{"formula": "orthorhombic YHfNO₂", "sg": "I2₁2₁2₁", "case": "20 GPa", "xc": "r2SCAN+rVV10", "volume [Å³ per atom]": 11.8}
{"formula": "cubic Y₂AuIr", "sg": "Fm3̄m", "xc": "PET-MAD-S 1.6 (machine-learned potential)", "longitudinal speed of sound in a polycrystal [km/s]": 3.586, "transverse speed of sound in a polycrystal [km/s]": 1.787, "elastic Debye temperature [K]": 214.8}
{"formula": "monoclinic MgSc₂HfN₄", "sg": "P2/m", "xc": "PET-MAD-S 1.6 (machine-learned potential)", "lowest optical phonon at the zone centre (negative if imaginary) [cm⁻¹]": 142.2}
{"formula": "CuO2", "sg": "I41/amd", "xc": "LDA", "density of states within about 0.2 eV of the Fermi level [states/eV per atom]": 1.074, "energy relative to the Cmcm structure [meV/atom]": 126.6}
{"formula": "8H-silicon carbide", "sg": "P6₃mc", "case": "applied [112̄0]–[11̄00] shear of +5.4%", "xc": "evGW0@r2SCAN", "calculated smallest direct gap [eV]": 3.676, "median energy of the optical transitions [eV]": 8.609, "lab value": "unstrained SiC (cubic, F-43m): smallest direct gap = 6.0 eV (300 K)"}
{"formula": "cubic MgCo₆GaC₂", "sg": "Fm3̄m", "case": "alternating spin-up and spin-down (111) planes", "xc": "GGA-PBEsol", "remark": "doubtful", "density of states within about 0.2 eV of the Fermi level [states/eV per atom]": 0.831, "spin polarisation near the Fermi level [%]": -27.38}
{"formula": "CoPtPd2Si4", "sg": "Pm", "xc": "r²SCAN", "volume [Å³ per atom]": 14.0}
{"formula": "monoclinic Bi₂AsSe₂", "sg": "C2/m", "xc": "rVV10", "calculated band gap [eV]": 0.00}
{"formula": "tetragonal K₃Cd₂F₇", "sg": "I4/mmm", "case": "fixed K₃Zn₂F₇ cell", "xc": "DD-RSH-CAM", "calculated band gap [eV]": 9.19}
{"formula": "CdMg3O4", "sg": "R-3m", "xc": "HSE06", "electron effective mass [electron masses]": 0.40}
{"formula": "orthorhombic C₁₄H₈Se₂", "sg": "Pbca", "xc": "HSE06+D3", "longest distance from Se to its first shell of neighbours [Å]": 1.874}
{"formula": "1T-tantalum ditelluride", "sg": "P3̄m1", "xc": "HSE06+D3(BJ)", "density of states within about 0.2 eV of the Fermi level [states/eV per atom]": 0.448, "mean Fermi velocity [10⁵ m/s]": 6.921}
{"formula": "LiYbCu2P2", "sg": "P-3m1", "xc": "r2SCAN+rVV10", "density of states within about 0.2 eV of the Fermi level [states/eV per atom]": 0.960}
{"formula": "cubic iridium oxide (IrO₂)", "sg": "Pa3̄", "case": "biaxially strained by +1.5% in the (001) plane", "xc": "r²SCAN", "density of states within about 0.4 eV of the Fermi level [states/eV per atom]": 0.630, "energy relative to the unstrained cell [meV/atom]": 6.765, "mean in-plane stress, positive in tension [GPa]": 7.491}
{"formula": "trigonal Bi₂CF₂", "sg": "P3̄m1", "xc": "PBEsol+SOC", "remark": "doubtful: so small a gap may close between the k-points", "calculated band gap [eV]": 0.08}
{"formula": "hexagonal Y₃NiZn₂Al₃", "sg": "P6̄2m", "case": "+1% uniaxial deformation along [0001]", "xc": "MACE-MPA-0 (machine-learned potential)", "volume [Å³ per atom]": 19.9}
{"formula": "In2GeS", "sg": "Pmn21", "case": "at 6 GPa", "xc": "r2SCAN-L", "volume [Å³ per atom]": 21.0}
{"formula": "monoclinic C₆Cl₂N₂S₄", "sg": "P2₁/c", "case": "4 GPa", "xc": "r2SCAN+D3(BJ)", "calculated band gap [eV]": 0.54}
{"formula": "rhombohedral Cs₄CdSc₂Cl₁₂", "sg": "R3̄m", "xc": "GGA-PBEsol", "volume [Å³ per atom]": 28.8}
{"formula": "tetragonal BaMg₂LaFe", "sg": "P4/mmm", "xc": "N12-SX", "calculated band gap [eV]": 0.00}
{"formula": "orthorhombic bismuth antimonate (BiSbO₄)", "sg": "Cmmm", "xc": "r²SCAN", "volume [Å³ per atom]": 14.3, "lab value": "BiSbO4 (C2/c): volume = 12.86 Å³/atom (293 K, diffraction)"}
{"formula": "rhombohedral GeSi₈C", "sg": "R3m", "xc": "r²SCAN", "bulk modulus [GPa]": 101}
{"formula": "orthorhombic LiCoN", "sg": "Pmn2₁", "xc": "GGA-PBEsol", "density [g/cm³]": 4.779, "mean distance to the nearest neighbour [Å]": 1.868, "lattice constant a [Å]": 2.760, "lattice constant b [Å]": 4.775, "lattice constant c [Å]": 4.212, "mean distance from the Co site to its 3 nearest neighbours [Å]": 1.820}
{"formula": "orthorhombic Hf₃Ti₂In₃", "sg": "Immm", "xc": "GGA-PBEsol", "bulk modulus [GPa]": 113}
{"formula": "tetragonal KHg₄Bi₃", "sg": "P4/mmm", "xc": "HSE06", "density of states within about 0.2 eV of the Fermi level [states/eV per atom]": 0.298}
{"formula": "TaAg2Al5", "sg": "I4/mmm", "xc": "r²SCAN", "formation energy [eV per atom]": -0.14}
{"formula": "CuSiO3", "sg": "Pmma", "case": "-1.6% biaxial strain in the (001) plane", "xc": "AM05+SOC", "remark": "not the ground state", "calculated band gap [eV]": 0.16, "lab value": "unstrained CuSiO3 (dehydrated dioptase, R-3): band gap = 3.52 eV (powder, 300 K, UV-VIS reflectance)"}
{"formula": "tetragonal bismuth (Bi)", "sg": "I4/mmm", "xc": "PET-MAD-S 1.6 (machine-learned potential)", "shear modulus (Hill average) [GPa]": 10.94, "Young's modulus (Hill average) [GPa]": 30.82, "elastic constant C11 [GPa]": 63.02, "elastic constant C12 [GPa]": 52.00, "elastic constant C13 [GPa]": 54.19, "elastic constant C33 [GPa]": 60.96, "lab value": "Bi (R-3m): shear modulus = 12 GPa (cast), Young's modulus = 32 GPa (in tension)"}
{"formula": "rhombohedral calcium hexafluorotitanate (CaTiF₆)", "sg": "R3̄", "xc": "LDA", "remark": "doubtful: it relaxed to a cell whose proportions differ from the given one's by over 8%", "calculated band gap [eV]": 5.02}
{"formula": "LaScO2Se", "sg": "Cmcm", "case": "+3.6% uniaxial strain along [100], other dimensions held", "xc": "GGA-PBEsol", "calculated band gap [eV]": 2.01}
{"formula": "Sr2NiAuAl4", "sg": "Amm2", "case": "-3% biaxial strain in the (001) plane", "xc": "r²SCAN", "longest distance from Al to its first shell of neighbours [Å]": 2.954, "strain normal to the (001) plane [%]": 2.150}
{"formula": "LiTaRhTl", "sg": "F-43m", "xc": "r²SCAN", "remark": "doubtful", "hole mass (harmonic mean over directions) [m_e]": 0.440}